DFT results

[hybrid DFT (HSE06)] BS (R-3): computed bandgap = 4.09 eV; vs experiment: BS (rhombohedral layered r-BS, R-3m): band gap = 3.1 eV (powder, 300 K, UV-visible absorption spectroscopy)